Li2GeWO6 (space group R3) / HSE06 hybrid DFT / calculated band gap: 4.42 eV
RbHgCrO4 (space group C2/m) / HSE06 hybrid DFT / calculated least direct gap: 3.36 eV
BiAsTe2Se (space group R3m) / r2SCAN+rVV10 / volume: 29.6 Å³/atom
SrTlAs (space group Pnma) / r2SCAN+rVV10 (remark: without LO-TO splitting) / highest zone-center phonon frequency: 162 cm-1
Sr₄N₂HBr (space group R3̄m) / HSE06 hybrid DFT / calculated band gap: 2.94 eV
LiAsO2 (space group P21) / r2SCAN meta-GGA / formation energy: -1.65 eV/atom
Li3Sc6Pt4Sb7 (space group R3) / HSE06 hybrid DFT / formation energy: -1.07 eV/atom
YZnGaO₄ (space group R3m) / r2SCAN meta-GGA / net magnetic moment: 0.00 μB/atom
BaAl₂ (space group Fd3̄m) / r2SCAN+rVV10, for the best-conducting or the mean polarisation / energy of the lowest plasmon for the best-conducting or the mean polarisation: 11.14 eV
Pd₄Cu₃In (space group Im3̄m) / phonons alone in r2SCAN, at 300 K / mean free path of electrons at 300 K in r2SCAN: 47.5 nm
ReSeS (space group F-43m) / TASK / calculated excess of the least direct gap over the band gap in TASK: 0.48 eV
Na₄SnSb₃ (space group Pmm2) / r2SCAN+rVV10 / formation energy: -0.39 eV/atom
AgNbCl₆ (space group R3) / r2SCAN+rVV10 / volume: 25.1 Å³/atom
CaTaN₂ (space group P6₃/mmc) / r2SCAN meta-GGA / least plasma energy over polarisations: 3.84 eV / share of sunlight that a flat surface absorbs: 51 % / transmittance of daylight through a film 200 nm thick: 1 % / ratio of the second-greatest to the greatest of the three principal plasma energies: 1
NaMgCl3 (space group R-3) / PBEsol, of the electrons alone / refractive index: 1.658 / birefringence: 0.017; vs lab value: NaMgCl3 (phase not stated): refractive index = 1.586 (at 589 nm, least principal value)
Ru2P (space group Pnma) / r2SCAN meta-GGA / net magnetic moment: 0.00 μB/atom
silver monoiodide-IV / r2SCAN+D4 / holes' least distance to the next band, among the states near their edge: 0.00 eV / hole mass in the lightest direction: 0.72 mₑ / hole mass in the heaviest direction: 0.93 mₑ / holes' distance to the next band at their edge: 0.00 eV / mean hole mass within the layers: 0.72 mₑ
YNb₇Zn₂ (space group P4/mmm) / r2SCAN meta-GGA / phonon-limited resistivity at 300 K: 73.1 μΩ cm
BaTh₂C₆ (space group C2/m) / vdW-DF3-opt2 / net magnetic moment: 0.00 μB/atom
Mg₂PdIn (space group P4/mmm) / r2SCAN+rVV10, from the optical spectrum / plasma energy of the free electrons: 7.50 eV
Li3NbO4 (space group Cmcm) / r2SCAN meta-GGA / formation energy: -2.59 eV/atom
NaNbTe₂ (space group R3m) / r2SCAN with spin-orbit coupling / spin splitting at the conduction edge in r2SCAN: 6 meV / spin splitting at the valence edge in r2SCAN: 0.000 meV / linear coefficient of the valence edge's spin splitting in r2SCAN: 0.01 eV Å / valley splitting of the valence edge in r2SCAN: 0.000 meV
LaPtH3 (space group Cmcm) / r2SCAN+rVV10 / highest plasma frequency: 6.09 eV / ratio of the highest to the middle plasma frequency: 1.3
CsAgTe (space group P4/nmm) / r2SCAN+rVV10 / formation energy: -0.74 eV/atom
RbICl2 (space group R-3m) / r2SCAN+rVV10 / change of the mean refractive index with pressure: 44.25 10⁻³ per GPa / largest stress-optic coefficient: 24.9 per TPa / largest acousto-optic figure of merit for longitudinal sound: 67.16 10⁻¹⁵ s³/kg / largest Brillouin figure n⁷p²/ρv: 962.3 10⁻⁹ m² s/kg
LiAlSi₂S₆ (space group Fdd2), wavelength: 1064 / crystal optics for second-harmonic generation (r2SCAN's bands, shifted to HSE06's gap) / walk-off of the best phase-matched direction at 1064 nm: 2.8 degrees / birefringence at 1064 nm: 0.123 / shortest phase-matched harmonic: 371 nm
Cs2PtI6 (space group Fm-3m) / r2SCAN+rVV10 / calculated Kane energy of the transition across the least direct gap: 0.00 eV / calculated height of the onset of absorption above the band gap: 0.68 eV
La₂PSe (space group R3̄m) / phonons alone in r2SCAN, at 300 K / mean free path of electrons at 300 K in r2SCAN: 9.9 nm
Cr₂B₃ (space group Cmcm) / DFT (PBEsol) / volume: 7.7 Å³/atom; vs lab value: volume = 8.10 Å³/atom (diffraction)
ScTiN₂ (space group I4₁/amd) / HSE06 hybrid DFT / largest atomic moment: 0.06 μB / magnetisation: 0.03 T
Hg(OH)F (space group P212121) / r2SCAN meta-GGA / density: 7.69 g/cm³ / energy above competing phases: -25 meV/atom / cohesive energy: 2.77 eV/atom
Rb4WRe2O12 (space group P-3) / r2SCAN, of the electrons alone, at long wavelengths / refractive index: 1.594